First-principles data

When Nb2WSi3C6 (space group P3m1) is calculated with DFT (PBEsol), the cell volume per atom is 12 Å3/atom. We ran PET-OMat-S+D3(BJ) (machine-learned potential) on face-centered cubic Ar (+0.8% biaxial strain in the (111) plane) and found that its cell volume per atom is 39 Å3/atom. We ran r2SCAN meta-GGA on LaPd$_4$Al$_3$ (space group C2/m) (-1% biaxial strain in the (0001) plane) and found that its cell volume per atom is 18 Å3/atom. When NbSn$_2$S$_5$Se (space group P3m1) is calculated with r2SCAN+rVV10, the cell volume per atom is 22 Å3/atom. As measured, Nb (Im-3m) has a volume of 18.56 Å³/atom (diffraction). We ran DFT (PBEsol) on A15 Nb and found that its cell volume per atom is 18 Å3/atom. We ran DFT (PBEsol) on LaRuGa$_3$ (space group I4mm) and found that its cell volume per atom is 19 Å3/atom. We ran HSE06 hybrid DFT on ReSn4Ta3W4 (space group Amm2) and found that its cell volume per atom is 19 Å3/atom. Experiment gives AgAlS2 (I-42d) at ambient pressure a volume of 20.80 Å³/atom (diffraction). We ran OFR2 on chalcopyrite AgAlS$_2$ (space group I$\bar{4}$2d) (at 2 GPa) and found that its cell volume per atom is 20 Å3/atom.